DFT results

Compound	Symmetry	expt.	Functional	Remark	Result
monoclinic Cu7AlSe8	C2	-	r2SCAN	-	electronic density of states at the Fermi level N(EF) 0.69 per eV per atom
trigonal Hf3TiSn2C2	P3m1	-	r2SCAN	-	absorptive part ε2 of the interband dielectric function averaged from 800 to 2500 nm 23
tetragonal Pd12Cu3Al	P4/mmm	-	r2SCAN	-	unscreened free-carrier plasma energy ħω_p 5.46 eV; minimum unscreened ħω_p over polarizations 5.36 eV; negative of the ratio of the real to the imaginary part of the permittivity at 633 nm 0.70; solar absorptance at zero transmittance 28 %; T_vis of a 10 nm film 24 %; width of the energy range where the principal components of Re ε differ in sign 0.00 eV
Mn3(AsO4)(OH)4	Pnma	-	r2SCAN+U	-	electron effective mass along the c axis 9.6 m_0
cubic TiTa2W	Fm-3m	-	r2SCAN	-	distance between the nearest tantalum and tungsten atoms 2.81 Å; distance between the nearest titanium and tantalum atoms 2.81 Å
monoclinic C8H8BF2LiN2O4	P21/m	-	r2SCAN+rVV10	-	occupation n_2p per B atom 0.9; occupied B 2p band centre relative to the VBM -6.81 eV; occupation n_2p per C atom 2.6; occupied C 2p band centre relative to the VBM -4.15 eV; occupation n_2p per O atom 4.6; occupied O 2p band centre relative to the VBM -3.38 eV
hexagonal CsTi3Bi5	P6/mmm	-	r2SCAN+rVV10	-	(ρλ)_max (worst transport axis) 463 ×10⁻¹⁶ Ω m²
cubic platinum dibismuthide	-	Debye temperature = 199 K (cubic beta phase, single crystal, calorimetric, relaxation calorimetry)	r2SCAN+rVV10	metallic, and in good metals electrons carry most of the heat	κe at 300 K (Wiedemann–Franz, r2SCAN) 33 W/m·K; B/G ratio 2.80; compressional wave velocity 3.29 km s⁻¹; transverse sound velocity 1.62 km s⁻¹; mean acoustic wave velocity 1.82 km s⁻¹; Debye temperature 184 K; minimum lattice thermal conductivity 0.42 W/m·K
orthorhombic Ba3Pt3Zn2	Cmcm	-	r2SCAN	-	occupation n_5p per Ba atom 6.0; mean energy of the filled barium 5p states measured from the Fermi level -13.81 eV; occupation n_5d per Pt atom 9.5; mean energy of the filled platinum 5d states measured from the Fermi level -2.77 eV; occupation n_3d per Zn atom 10; mean energy of the filled zinc 3d states measured from the Fermi level -7.45 eV
Co2SiO4	Pnma	Néel temperature = -224 °C, or 49 K, Curie-Weiss temperature = -65 K (orthorhombic)	r2SCAN+U	-	Neel temperature 34 K; TMF 53 K; θCW -34 K; energy span of the magnon dispersion 14 meV; speed of the fastest magnons 2.2 km s⁻¹; min. magnon speed 0.99 km s⁻¹
Ni2FeTe6	C2/m	-	r2SCAN+rVV10	-	mean atomic volume 23.0 Å³ per atom
ZrTiNb3	Cmcm	-	r2SCAN	-	Bader volume averaged over Zr sites 16.9 Å³; Bader volume averaged over Ti sites 12.6 Å³; Bader volume averaged over Nb sites 21.3 Å³